Simulation summary

| Formula | Symmetry | System | Method | Remark | Result | lab value |
|---|---|---|---|---|---|---|
| lithium manganese silicate | Fmm2 | +1% biaxial (100) strain at constant perpendicular cell length | GGA-PBEsol | - | maximum site-projected spin moment 4.344 μB; energy difference ΔE with respect to the unstrained lattice 1.092 meV/atom; mean in-plane stress (negative in compression) 2.189 GPa | - |
| AlSb | F-43m | - | GGA-PBE | without LO-TO splitting | highest Γ-point phonon frequency 304 1/cm | highest zone-centre phonon 319 cm⁻¹ (infrared reststrahlen reflectivity) |
| copper | - | - | AM05 | - | electronic density of states near the Fermi level (within about 0.2 eV) 0.287 states/eV per atom; average Fermi velocity 11.28 10⁵ m/s; second-order elastic constant C11 216.9 GPa; second-order elastic constant C12 152.8 GPa | C11 176 GPa (single crystal, 0 K), C12 122 GPa |
| TiSi5N8 | I-4 | - | PET-MAD-S 1.6 (machine-learned potential) | without LO-TO splitting | highest Γ-point phonon frequency 935 1/cm | - |
| InAlNSb | P3m1 | - | PET-MAD-S 1.6 (machine-learned potential) | - | formation energy per atom -0.11 eV/atom | - |
| GaAl2P3 | Cc | +3.6% biaxial strain in the (010) plane, other dimensions held | GGA-PBE | doubtful | electron effective mass 0.36 m0 | - |
| gamma-TiCu | - | under biaxial strain of +1.5% in the (001) plane | DFT-LDA | - | electronic density of states near the Fermi level (within about 0.2 eV) 0.616 states/eV per atom; average Fermi velocity 3.808 10⁵ m/s; energy difference ΔE with respect to the unstrained lattice 3.724 meV/atom; mean in-plane stress (negative in compression) 2.979 GPa | - |
| LiNbF6 | R-3 | - | GGA-PBE | - | volumetric mass density 2.884 g/cm3; mean NN distance 1.933 Å; lattice parameter along the a axis 5.572 Å; c 13.74 Å; average nearest-neighbor distance at the 6-coordinate Nb site 1.916 Å | a = 5.318, c = 13.586 Å (299 K, synchrotron powder XRD) |
| WMoSe3Te | - | nanosheet, uniaxially strained by +0.75% along a shortest lattice vector | GGA-PBE | doubtful | CBM depth below vacuum 3.99 eV | - |
| CuIn | Pm-3m | - | AM05 | - | volume 16.9 Å³/atom | - |
| Hf2Se3Te | P-3m1 | P3m1 atomic arrangement with 12% mixed pairs | rev-vdW-DF2 | - | electronic density of states near the Fermi level (within about 0.4 eV) 0.179 states/eV per atom | - |
| Cu2SnS3 | Cm | +1% uniaxial strain along [100] | SevenNet-l3i5 (machine-learned potential) | - | energy difference ΔE with respect to the unstrained lattice 0.347 meV/atom; stress along the uniaxial loading direction (positive for tension) 0.541 GPa | - |
| GeSi2 | C2/m | - | r²SCAN | - | lattice parameter along the a axis 16.99 Å; b 3.899 Å; c 7.799 Å; volumetric mass density 3.402 g/cm3; mean NN distance 2.374 Å; β (conventional cell) 103.3 ° | - |
| Fe2Co3PtNi2 | Pmmm | - | DFT-LDA | - | total magnetic moment per atom 1.42 μB per atom | - |
| TiCo2Al | P4/mmm | - | GGA-PBEsol | - | formation energy per atom -0.57 eV/atom | TiCo2Al (Fm-3m): formation enthalpy -220 kJ/mol, or -0.57 eV/atom (powder, 298 K, high-temperature direct synthesis calorimetry) |
| TaW2MoP4 | Cm | under biaxial strain of +1.6% in the (001) plane | PET-OMAD-S (machine-learned potential) | - | energy difference ΔE with respect to the unstrained lattice 9.790 meV/atom; mean in-plane stress (negative in compression) 6.657 GPa | - |